Simulation summary

According to SevenNet-l3i5 (machine-learned potential), Al2NiCo (P4/mmm) has a volume of 11.9 Å3/atom. At the PBE level, NiCuBaAs2 (I-4m2) shows a volume of 20.7 Å3/atom. At the PBE level, MoW6 (R-3) shows a volume of 16.1 Å3/atom. At the PET-OMat-S (machine-learned potential) level, TaGeSi (Fdd2) shows a volume of 15.6 Å3/atom. At the PBE+SOC level, ordered CuBr0.5Cl0.5 (P-4m2) shows a volume of 21.6 Å3/atom. At the MACE-MPA-0 (machine-learned potential) level, ordered Cd0.5Zn0.5Se (P3m1) shows a volume of 26.9 Å3/atom. According to PBE, BiSb3S2Te4 (Cm) has a volume of 32.2 Å3/atom. At the PBE+D3(BJ) level, gallium trichloride (GaCl3) (C2/m) shows a volume of 23.3 Å3/atom. At the MACE-MPA-0 (machine-learned potential) level, SnFe3 (P63/mmc) shows a volume of 14.2 Å3/atom. Measurements on it find a volume of 13.98 Å³/atom (diffraction). According to PET-MAD-S 1.6 (machine-learned potential), NbTa2C3 (Immm) has a volume of 11.2 Å3/atom. According to PBEsol, Si4Ge2CSn (P3m1) has a volume of 19.5 Å3/atom. According to PBEsol, CdMgSTe (Pmm2) has a volume of 28.3 Å3/atom. According to PBE, rutile hafnium oxide (P42/mnm) has a volume of 12.7 Å3/atom. In experiments on HfO2 (P21/c), the volume is 11.53 Å³/atom (diffraction). At the SevenNet-l3i5 (machine-learned potential) level, ordered Hf0.5Zr0.5O2 (I41/a) shows a volume of 11.5 Å3/atom. According to PBE+D3(BJ), PtTaAs2Br2 (Pm) has a volume of 22.3 Å3/atom. According to PBE, CuZnY2 (Fm-3m) has a volume of 22.0 Å3/atom.